Pb2TeSe, sheet
functional: PBEsol
electron affinity: 3.61 eV

tantalum phosphide (I41md, no. 109)
functional: PBEsol
volume: 15.5 Å³/atom

(10-10)-oriented hcp yttrium surface (P63/mmc, no. 194), film thickness 12.5 Å
functional: r²SCAN+rVV10
surface energy: 1.14 J/m2

rhombohedral antimony
functional: PW91
volume: 31.6 Å³/atom
measured: volume = 29.99 Å³/atom (78 K, diffraction)

(010)-oriented silica surface (Pna21, no. 33), film thickness 10.6 Å
functional: PBE
remark: doubtful: it includes the strain energy of another functional's geometry
surface energy: 1.94 J/m2
measured: SiO2 (amorphous): mean surface energy = 0.259 J/m² (296 K, surface in air, HF solution calorimetry)

Zn2HgSeTe2 (P3m1, no. 156), neutral tellurium-on-mercury antisite (Te_Hg), pure-element reservoirs, 24-atom supercell
functional: PBE
remark: doubtful: it includes the strain energy of another functional's geometry
formation energy: 2.05 eV

ZrTiSi4 (zirconium titanium silicide) (F222, no. 22), (110) face, film thickness 8.6 Å
functional: PBEsol
density of states within about 0.2 eV of the Fermi level: 0.636 states/eV per atom

GeSi2N4 (I-42d, no. 122), aluminum replacing silicon (Al_Si), 1 out of 8
functional: PBEsol
net spin moment of the cell: 0.999 μB
largest spin moment on one atom: 0.081 μB

(110)-oriented intermetallic Mn2AuAl surface (Pmmm, no. 47), film thickness 6.7 Å
functional: PBEsol
density of states within about 0.2 eV of the Fermi level: 0.854 states/eV per atom
spin polarisation near the Fermi level: -57.53 %
largest spin moment on one atom: 3.453 μB

TiTaSi4 (Pmma), (100) surface, 5.3 Å film
functional: PET-OMat-S (machine-learned potential)
surface energy: 1.63 J/m2

(0001)-oriented phenacite-type germanium nitride surface, film thickness 7.7 Å
functional: PBE0@PBE
calculated band gap: 2.70 eV

BiSbSeTe2, neutral antimony-on-bismuth antisite (Sb_Bi) (next to 3 Se and 3 Te) in a sheet, simulation box of 20 atoms
functional: PBE
remark: doubtful
electron affinity: 4.89 eV

Zn2HgS2Se (P3m1, no. 156)
functional: PBE
lattice constant a: 4.003 Å
lattice constant c: 20.22 Å

rock-salt ZrC (Fm-3m), (001) surface, 14.1 Å film
functional: r2SCAN
density of states within about 0.2 eV of the Fermi level: 0.119 states/eV per atom

Ca4PBiO (I4mm, no. 107), neutral vacant phosphorus site (Va_P), simulation box of 35 atoms
functional: PBE
mean outward shift of the defect site's first shell of neighbours: 0.053 Å
largest shift of a host atom: 0.241 Å

K6Si2O7 (P21/c, no. 14), neutral vacant potassium site (Va_K) (site 1 of 3), pure-element reservoirs, 30-atom supercell
functional: PBE
formation energy: 3.18 eV